rhombohedral B2AsSb [R3m], under uniaxial strain of -1.5% in the [1-100] direction by hybrid DFT (HSE06) → calculated energy band gap 1.05 eV
monoclinic silica (SiO2) [P21], under 8 GPa pressure by HISS → calculated direct band gap 8.978 eV; vs lab value: SiO2 (P42/mnm) at ambient pressure: optical gap = 8.75 eV (single crystal, 290 K, optical absorption threshold)
tetragonal ordered Ba0.25Sr0.75NiSi [I4mm], under 1 GPa pressure by vdW-DF-cx → electronic density of states near the Fermi level (within about 0.4 eV) 0.675 states/eV per atom
monoclinic Cd2BaRb2O4 [C2/m] by DFT (PBEsol) → bulk elastic modulus 45 GPa
yellow mercuric iodide [Cmc21], under 1 GPa pressure by r²SCAN+rVV10 → calculated direct band gap 2.275 eV; vs lab value: HgI2 (P42/nmc) at ambient pressure: band gap = 2.13 eV
anatase-type zirconium dioxide [I41/amd], under 8 GPa pressure by N12 → mean atomic volume 13.5 A^3/atom; vs lab value: ZrO2 (P21/c) at ambient pressure: volume = 11.74 Å³/atom (diffraction)
rhombohedral SnMgGe2O6 [R3] by hybrid DFT (HSE06) → calculated energy band gap 4.04 eV
Ru2PtNi [Pmmm] by vdW-DF-C09 → electronic density of states near the Fermi level (within about 0.2 eV) 1.460 states/eV per atom, mean Fermi velocity ⟨vF⟩ 2.956 10⁵ m/s
trigonal CuAsS [P-3m1], -1.6% equibiaxial strain in (10-10) by MACE-MPA-0 (machine-learned potential) (remark: without LO-TO splitting) → highest-frequency Γ mode without LO–TO splitting 315 1/cm
Cd2GeSiAs3P [P1] by PET-OMAD-S (machine-learned potential) → Voigt–Reuss–Hill shear modulus 30.73 GPa, isotropic Young's modulus in the Voigt–Reuss–Hill (VRH) scheme 79.68 GPa, highest Gamma-point phonon wavenumber of the calculated cell 434.2 1/cm, alloy formation enthalpy from the I-4 parent compounds Cd2GeSiP4 and Cd2GeSiAs4 1.256 meV per atom, isotropic Poisson ratio (VRH) 0.296, longitudinal sound speed in the polycrystalline material 4.556 km s⁻¹
tetragonal Au3Ta [P4/mmm] by mBEEF → mean atomic volume 16.9 A^3/atom
rutile germania, under uniaxial strain of +2% in the [110] direction by r²SCAN+D3(BJ) → mean atomic volume 9.4 A^3/atom; vs lab value: unstrained GeO2 (P42/mnm): volume = 9.26 Å³/atom (diffraction)
orthorhombic indium(I) selenide (In2Se) [Cmcm] by BEEF-vdW → mean atomic volume 30.8 A^3/atom
tetragonal BiY4La4Sb3 [I4mm] by PET-MAD-S 1.6 (machine-learned potential) → S-wave velocity of the polycrystalline material 2.022 km s⁻¹, θD from elastic constants 212.5 K
tetragonal MgBaO2 [P4/nmm] by DFT (PBEsol) → me* 0.51 mₑ
rhombohedral CsIBr6 [R-3m] by DFT (LDA) → mean atomic volume 32.9 A^3/atom
tetragonal ordered Hf0.5Ti1.5MoPt [I4mm] by DFT (PBEsol) → electronic density of states near the Fermi level (within about 0.2 eV) 0.658 states/eV per atom
tetragonal PdPtFe2 [P4/mmm], +2.4% equibiaxial strain in (001) by HISS (remark: doubtful: it relaxed to a cell whose proportions differ from the given one's by over 8%; without LO-TO splitting) → highest-frequency Γ mode without LO–TO splitting 217 1/cm
trigonal yttrium orthoaluminate (YAlO3) [P3m1], (0001) biaxial strain, ε∥ = -3%, ε⊥ = 0 by GAM → calculated direct band gap 3.412 eV
orthorhombic AuAg3Pd4Sc4 [Imm2] by PET-MAD-S 1.6 (machine-learned potential) → Voigt–Reuss–Hill shear modulus 39.82 GPa, isotropic Young's modulus in the Voigt–Reuss–Hill (VRH) scheme 105.8 GPa, highest Gamma-point phonon wavenumber of the calculated cell 239.3 1/cm, alloy formation enthalpy from the I4mm parent compounds ScPdAg and ScPdAu -3.655 meV per atom, isotropic Poisson ratio (VRH) 0.329, longitudinal sound speed in the polycrystalline material 4.202 km s⁻¹
tetragonal Si3CGe2 [I-4m2], under uniaxial strain of -1.2% in the [110] direction by PET-OMAD-S (machine-learned potential) (remark: without LO-TO splitting) → highest-frequency Γ mode without LO–TO splitting 577 1/cm
trigonal HfLi2P2 [P-3m1] by PET-MAD-S 1.6 (machine-learned potential) (remark: without LO-TO splitting) → highest-frequency Γ mode without LO–TO splitting 428 1/cm
L21 AlFeCo2, -3% equibiaxial strain in (001) by PBEsol+SOC → electronic density of states near the Fermi level (within about 0.2 eV) 0.389 states/eV per atom, highest spin magnetic moment among all atomic sites 2.670 Bohr magnetons, maximum magnitude of the site-projected orbital moment 0.051 Bohr magnetons; vs lab value: CoFe0.5Al0.5 (Pm-3m): ordered moment = 2.68 μB (film, 10 nm, for Fe, 300 K, XMCD sum rules)
cubic Tl2Mg6N [Fm-3m] by HSEsol+SOC → mean atomic volume 18.8 A^3/atom
trigonal V2ScK3O8 [P-3m1] by hybrid DFT (HSE06) → mean atomic volume 15.4 A^3/atom; vs lab value: volume = 15.36 Å³/atom (293 K, diffraction)
monoclinic Cu2Ba2STeSe [Cm], +1% equibiaxial strain in (001) by hybrid DFT (HSE06) → longest Ba bond length in the first coordination shell 3.060 Å, εzz (z normal to the (001) plane) -1.075 %
trigonal Zn6Se5S [P31m] by DFT (PBEsol) → E_form -0.69 eV per atom
rhombohedral In2Zn2MgO6 [R3m], -1% equibiaxial strain in (11-20) by DFT (PBEsol) (remark: without LO-TO splitting) → highest-frequency Γ mode without LO–TO splitting 697 1/cm
monoclinic Zr6C5 [C2/m] by r²SCAN+SOC → mean atomic volume 14.3 A^3/atom
InGaZnO4 [R3m], +2% biaxial strain in the (0001) plane by vdW-DF-C09 → mean atomic volume 12.2 A^3/atom
tetragonal PdRbCsH4 [P-4n2] by MACE-MPA-0 (machine-learned potential) → Voigt–Reuss–Hill shear modulus 5.47 GPa, isotropic Young's modulus in the Voigt–Reuss–Hill (VRH) scheme 14.69 GPa, highest Gamma-point phonon wavenumber of the calculated cell 1862 1/cm, alloy formation enthalpy from the P42/mnm parent compounds Cs2PdH4 and Rb2PdH4 6.389 meV per atom, isotropic Poisson ratio (VRH) 0.344, longitudinal sound speed in the polycrystalline material 2.614 km s⁻¹
orthorhombic PtNO2F6 [Cmmm] by TM → net magnetization 0.10 Bohr magnetons per atom